First-principles data

Formula, Space group, Case, Method, Remark, Result, lab value
MoIrPt, I4mm, -, DFT-LDA, -, "density of states within about 0.2 eV of the Fermi level 0.738 states/eV per atom; mean Fermi velocity 5.119 10⁵ m/s; Drude plasma energy (mean over directions) 6.789 eV; Drude plasma energy (in the basal plane) 7.841 eV; Drude plasma energy (along c) 3.912 eV; resistivity times mean free path, ρλ (mean over directions) 6.898 10⁻¹⁶ Ω m²", -
MgLaAgP₂, P3m1, -, DFT (PBEsol), -, bulk modulus 80 GPa, -
HfRhPdZn, I4̄m2, in the HfRhNiZn lattice, DFT (PBEsol), -, "density of states within about 0.2 eV of the Fermi level 0.291 states/eV per atom; mean Fermi velocity 6.777 10⁵ m/s; Drude plasma energy (mean over directions) 5.141 eV; Drude plasma energy (in the basal plane) 2.938 eV; Drude plasma energy (along c) 7.876 eV; resistivity times mean free path, ρλ (mean over directions) 13.43 10⁻¹⁶ Ω m²", -
Rb₂Ga₂SiGe, P6̄m2, ε_biax = +3% in the (0001) plane, SCAN, -, volume 31.1 Å³ per atom, -
CaRu₂C₂, Fddd, -, optB88-vdW, -, density of states within about 0.2 eV of the Fermi level 0.210 states/eV per atom, -
CdI2-type NiO₂, -, +0.75% axial strain in the [11̄00] direction, DFT-LDA, -, volume 8.9 Å³ per atom, -
LaSbO4, C2/c, -, r2SCAN+D4, -, calculated band gap 3.14 eV, -
CuGa₃As₂Te₂, P4̄m2, -, DFT (PBEsol), -, volume 24.7 Å³ per atom, -
Na₂GeCl₄, Cmmm, -, hybrid DFT (HSE06), -, calculated band gap 4.01 eV, -
Sr₂CaSbBr₃, P4/mmm, -, PBEsol+D3, -, mean electron mass 0.35 electron masses, -
SrLaSi₂, Pmc2₁, -, hybrid DFT (HSE06), -, volume 26.3 Å³ per atom, -
CaNiZnAl₂, I4mm, in the SrNiZnAl₂ lattice, HISS, -, density of states within about 0.2 eV of the Fermi level 0.428 states/eV per atom, -
Mg₂Hg₂SeS₃, Pm, -, PET-OMAD-S (machine-learned potential), -, transverse speed of sound in a polycrystal 1.680 km/s; elastic Debye temperature 193.8 K, -
MgTlF₃ fluoroperovskite, -, -, WC, -, calculated band gap 4.07 eV, -
MoMnIrSi, Imm2, -, DFT (r2SCAN), doubtful, volume 13.4 Å³ per atom, -
SbN₂SeS, C2/m, -, r2SCAN+D3(BJ), -, density 3.596 g/cm³; mean distance to the nearest neighbour 2.038 Å; lattice constant a 19.90 Å; lattice constant b 3.758 Å; lattice constant c 6.559 Å; β of the conventional cell 100.9 °, -
TiRh₂Al, P4/mmm, -, PET-MAD-S 1.6 (machine-learned potential), doubtful: it relaxed to a cell whose proportions differ from the given one's by over 8%, shear modulus (Hill average) 47.40 GPa; Young's modulus (Hill average) 130.0 GPa; elastic constant C11 218.1 GPa; elastic constant C12 110.9 GPa; elastic constant C13 174.1 GPa; elastic constant C33 223.1 GPa, -
InGaSTe, Pmn2₁, -, DFT (PBEsol), -, volume 25.8 Å³ per atom, -
Sr₂AuO₄, I4/mmm, in the Sr₂CuO₄ lattice, DFT (r2SCAN), -, mean distance to the nearest neighbour 2.072 Å; mean distance from the Au site to its 6 nearest neighbours 1.960 Å, -
Mg₂ZrO₄, C2/m, -, GW (G₀W₀@r2SCAN), -, calculated band gap 6.12 eV, -
CsNdO2, R-3m, -, hybrid DFT (HSE06), -, largest spin moment on one atom 2.838 μB, -
zinc-blende CdTe, F-43m, -2% biaxial strain in the (110) plane, bond-order (force field), -, "energy relative to the unstrained cell 5.509 meV/atom; mean in-plane stress, positive in tension -1.297 GPa", -
Cu₂SnSeTe₂, Cmc2₁, -, DFT (PBEsol), -, bulk modulus 57 GPa, -
SrBa₃S₄, R3̄m, -, DFT (PBEsol), -, elastic constant C13 34.88 GPa; elastic constant C33 75.27 GPa; elastic constant C44 36.66 GPa; Poisson's ratio (Hill average) 0.259; longitudinal speed of sound in a polycrystal 4.441 km/s; transverse speed of sound in a polycrystal 2.533 km/s, -
TiRu2IrAl2, Cmmm, -, optB88-vdW, -, volume 14.1 Å³ per atom, -
cubic perovskite KTaO₃, -, -, SCAN+rVV10, -, volume 12.6 Å³ per atom, "volume = 12.69 Å³/atom (298 K, diffraction)"
Y₃Pd₂Zn, P4/mmm, -, SG4, -, calculated band gap 0.00 eV, -
Al₄NP₂As, Amm2, -, DFT (PBEsol), -, shear modulus (Hill average) 44.86 GPa; Young's modulus (Hill average) 115.6 GPa; Poisson's ratio (Hill average) 0.289; Vickers hardness (empirical estimate) 6.774 GPa; longitudinal speed of sound in a polycrystal 7.119 km/s; transverse speed of sound in a polycrystal 3.879 km/s, -
Rb₃ClBr₂, P3̄m1, -, rSCAN, -, mean electron mass 0.40 electron masses, -
Te₂P₂S, R3̄m, in the Te₂As₂S lattice, HSE06+D3, -, calculated smallest direct gap 1.095 eV, -
TiZr2, I4/mmm, on the lattice of HfZr2, DFT (r2SCAN), -, "density of states within about 0.2 eV of the Fermi level 1.765 states/eV per atom; mean Fermi velocity 2.452 10⁵ m/s; Drude plasma energy (mean over directions) 4.223 eV; Drude plasma energy (in the basal plane) 4.569 eV; Drude plasma energy (along c) 3.426 eV; resistivity times mean free path, ρλ (mean over directions) 8.259 10⁻¹⁶ Ω m²", -
SnMoS4, Cm, +1.5% biaxial strain in the (100) plane, rVV10, -, lattice constant a 11.67 Å; lattice constant b 3.494 Å; lattice constant c 6.519 Å; density 4.346 g/cm³; mean distance to the nearest neighbour 2.470 Å; shortest distance from Mo to its first shell of neighbours 2.364 Å, -